DFT results

SevenNet-l3i5 (machine-learned potential) run on NbScSiGe in Pmc21, no. 26 finished: cell volume per atom = 17.2 Å3/atom
RPBE run on SiO2 in P6222, no. 180 finished: cell volume per atom = 14.2 Å3/atom; vs observed: volume 13.23 Å³/atom (diffraction)
DFT (r2SCAN) run on GeO2 in C2/c, no. 15 finished: cell volume per atom = 15.4 Å3/atom; vs observed: GeO2 (P42/mnm): volume 9.21 Å³/atom (diffraction)
MACE-MPA-0 (machine-learned potential) run on SnGe in R-3m, no. 166, +1.5% equibiaxial strain in (0001) finished: cell volume per atom = 29.5 Å3/atom